Pt2Al (space group Pmma)
functional: MEAM (force field)
volume: 14.4 Å³/atom

PdSe₂ (space group P2₁/c, no. 14), -1% equibiaxial strain in (010)
functional: rVV10
volume: 22.4 Å³/atom
observed: unstrained PdSe2 (Pbca): volume = 21.20 Å³/atom (diffraction)

PbSnBeSe3 (space group I4mm)
functional: BEEF-vdW
remark: doubtful: the gap is so narrow that the bands may be crossed or inverted
calculated minimum vertical band gap: 0.484 eV

WPt2S4Se2 (space group P3m1)
functional: vdW-DF-cx
density of states within about 0.2 eV of the Fermi energy: 0.125 states/eV per atom

Fr₂AsOF₅ (space group I4mm, no. 107), at 1.5 gigapascals
functional: r2SCAN+D3(BJ)
electron effective mass: 0.68 m_0

FeGaO₄ (space group I4₁md, no. 109), +1.6% equibiaxial strain in (001)
functional: HSE06
calculated band-gap energy: 0.47 eV

ordered Ga₀.₅Al₂.₅BN₄ (space group P3m1, no. 156)
functional: PET-OMat-S (machine-learned potential)
remark: without LO-TO splitting
highest phonon wavenumber at q = 0 (without LO–TO splitting): 1128 1/cm

TiNb₃C₄ (space group Pmm2, no. 25)
functional: PBEsol
remark: without LO-TO splitting
highest phonon wavenumber at q = 0 (without LO–TO splitting): 603 1/cm

Eu2STe (space group Pmc21)
functional: SevenNet-l3i5 (machine-learned potential)
arithmetic mean of the Voigt and Reuss shear moduli: 14.99 GPa
isotropic Young's modulus in the Voigt–Reuss–Hill (VRH) scheme: 38.74 GPa
Poisson's ratio (Hill): 0.292
polycrystalline longitudinal elastic wave velocity v_l: 2.963 km s⁻¹
aggregate shear-wave velocity V_S: 1.605 km s⁻¹
Θ_D (elastic): 166.1 K

WC (space group I4₁/amd, no. 141)
functional: BEEF-vdW
density of states within about 0.2 eV of the Fermi energy: 0.446 states/eV per atom

InF₃ (space group R3̄c, no. 167), -3% equibiaxial strain in (0001)
functional: r2SCAN
mean nearest-neighbour distance: 2.082 angstrom
shortest F–neighbor distance in the first coordination shell: 2.082 angstrom
maximum first-shell bond length around fluorine: 2.082 angstrom
strain perpendicular to the (0001) plane: 2.188 %

Cd₃PbS₂Te₂ (space group Pm, no. 6)
functional: HSE06
density ρ: 5.680 g/cm3
mean nearest-neighbour distance: 2.697 angstrom
a: 7.401 angstrom
lattice constant b: 4.395 angstrom
lattice parameter c: 8.384 angstrom
angle β between the conventional lattice vectors a and c: 112.2 deg